[G₀W₀@r2SCAN (with r2SCAN's spin-orbit coupling added)] half-Heusler BiCoZr: calculated direct QP gap (G₀W₀+SOC) = 1.63 eV, calculated G0W0+SOC direct–fundamental gap difference = 0.55 eV
[hybrid DFT (HSE06)] Hg8Mo3O13 (P2/c, monoclinic): calculated minimum direct energy gap = 2.04 eV, calculated band gap including spin-orbit coupling = 1.99 eV
[DFT (r2SCAN)] Cu2S2Se2SiZn (C2, monoclinic): net spin moment = 0.00 μB/atom
[r2SCANh] Nb3O6Sc (R-3, rhombohedral): E_f = -2.90 eV per atom
[DFT (r2SCAN)] GeOsPa (Pnma, orthorhombic): bulk elastic modulus = 165 GPa
[r2SCAN+rVV10] Cl2F24GeIn4P4 (C2, monoclinic): bulk elastic modulus = 14 GPa
[DFT (r2SCAN)] B3NiV (Cmcm, orthorhombic): RMS Fermi velocity v_F,rms = 2.94 10⁵ m/s, plasma frequency along the a axis = 3.68 eV, ħω_p,b = 2.45 eV, plasma frequency ω_p along c = 3.23 eV
[DFT (r2SCAN)] K8Sb4Sn (Fd-3m, cubic), temperature: 300: c-axis lattice thermal conductivity at 300 K from the Boltzmann transport equation with r2SCAN = 0.78 W m-1 K-1
[DFT (r2SCAN)] CdSi7Sr4 (P-6m2, hexagonal): bulk elastic modulus = 56 GPa
[DFT (r2SCAN)] BMg2N3Zn (P6_3/mmc, hexagonal): ρ = 3.28 g/cm3, signed distance to the hull of all other phases (positive above) = 6 meV atom⁻¹, cohesive energy E_c = 4.50 eV per atom
[r2SCAN+rVV10] Cs2SnTe3 (P21/c): cell volume per atom = 46.3 A^3/atom
[DFT (r2SCAN)] Al2CdP4Si (I-42m, tetragonal): cell volume per atom = 20.9 A^3/atom
[DFT (r2SCAN)] CsNb2O6 (Fd-3m, cubic): ρ = 4.70 g/cm3, signed distance to the hull of all other phases (positive above) = 130 meV atom⁻¹, cohesive energy E_c = 5.96 eV per atom, DOS(E_F) = 0.50 per eV per atom
[DFT (r2SCAN)] Au5Sn (R32, rhombohedral): ρ = 16.60 g/cm3, signed distance to the hull of all other phases (positive above) = 35 meV atom⁻¹, cohesive energy E_c = 3.40 eV per atom, DOS(E_F) = 0.28 per eV per atom [measured: density 16300 kg/m³ (ζ')]
[LDA against the same mixture relaxed again] CoCu11In4S16 (P-4m2, tetragonal), compare: mixture: LDA energy relative to the mixture of competing phases = 32 meV atom⁻¹
[r2SCAN, from the optical spectrum] CaMoO6SrV (P2_1, monoclinic), wavelength: 633, thickness: 10: Drude plasma frequency = 1.73 eV
[r2SCANh] Rb2BaHf4Ge3O16 (Cm): calculated minimum direct energy gap = 4.84 eV, ρ = 4.64 g/cm3, signed distance to the hull of all other phases (positive above) = 97 meV atom⁻¹
[DFT (r2SCAN)] Co3Pt(221) surface (Pm-3m, cubic): surface energy σ = 2.27 J/m²
[r2SCAN+U, without spin-orbit coupling, over all directions] MnNiO6Tl2 (Ibca, orthorhombic): electron effective mass m* = 1.08 m0
[r2SCAN+rVV10] NbS2 (C2/m, monoclinic): plasma frequency along the a axis = 1.67 eV, ħω_p,b = 4.18 eV, plasma frequency ω_p along c = 1.85 eV, intraband plasma frequency maximised over crystal directions = 4.18 eV
[DFT (r2SCAN)] NNb2Sc2 (P4/nmm, tetragonal): net spin moment = 0.00 μB/atom
[DFT (r2SCAN)] Li2WN2 (R3m): cell volume per atom = 12.0 A^3/atom
[DFT (r2SCAN)] NiPtS2 (P4_2/m, tetragonal): phonon mean-free-path at a normalised accumulated thermal conductivity of 0.5 at 300 K (Peierls–Boltzmann equation, r²SCAN) = 171.5 nm, proportion of heat-carrying phonon scattering due to four-phonon interactions in an r2SCAN BTE calculation at 300 K = 6.6 %
[DFT-LDA] BaGa2MgN4Zn (P2/m, monoclinic): bulk elastic modulus = 144 GPa
[DFT (r2SCAN)] MnP5Si (P-1, triclinic): cell volume per atom = 15.3 A^3/atom
[DFT (r2SCAN)] Os2Si2Sr (I4/mmm, tetragonal): ρ = 9.56 g/cm3, signed distance to the hull of all other phases (positive above) = 58 meV atom⁻¹, cohesive energy E_c = 5.97 eV per atom, DOS(E_F) = 0.44 per eV per atom
[r2SCAN+rVV10] AsCs2Sb (P2_12_12_1, orthorhombic): cell volume per atom = 41.8 A^3/atom
[DFT (r2SCAN)] CaNd3Sc4Te8(11-20) surface (R3m, rhombohedral): vacuum work function = 3.15 eV
[r2SCAN+rVV10] rock-salt TeY: cell volume per atom = 29.0 A^3/atom [measured: volume 28.57 Å³/atom (diffraction)]
[DFT (r2SCAN)] AlGe2Si2As (P3m1): ρ = 3.84 g/cm3, signed distance to the hull of all other phases (positive above) = 42 meV atom⁻¹, cohesive energy E_c = 4.09 eV per atom
[DFT (r2SCAN)] Cu3GeSe4(001) surface (I-42m, tetragonal): surface energy σ = 0.51 J/m²
[r2SCAN+U] Ag3Cr3Fe2Li4O16 (R3m, rhombohedral): cell volume per atom = 11.0 A^3/atom